Computed values

## MnSnN2 (#12)
r²SCAN results
net magnetization: 0.00 μ_B/atom

## HgBeS2 (#186)
GGA-PBEsol results
E_form: -0.49 eV atom⁻¹

## SnO2 (#154)
PBEsol+D3 results
total-energy difference E − E_P6422: -181.0 meV/atom

## Ga2Al2PAs3 (#8)
r²SCAN results
cell volume per atom: 22.2 Å3/atom

## BaMgF2Cl2 (#8)
PBE0@PBE results
computed E_g: 7.34 eV

## SrTaSbO6 (F-43m), on the lattice of CaTaSbO6
GGA-PBEsol results
mean distance to the closest neighbouring atom: 2.047 angstrom
mean bond length between the Sr site and its 12 nearest neighbours: 2.769 angstrom

## rock-salt LuS (Fm-3m), -1% biaxial strain in the (110) plane
GGA-PBEsol results
cell volume per atom: 18.5 Å3/atom
experiment: unstrained LuS (Fm-3m): volume 19.12 Å³/atom (diffraction)

## W2S3Se (#8), under biaxial strain of -2% in the (100) plane
DFT-LDA results
remark: doubtful: it includes the strain energy of another functional's geometry
ΔE vs. the undeformed cell: 3.766 meV/atom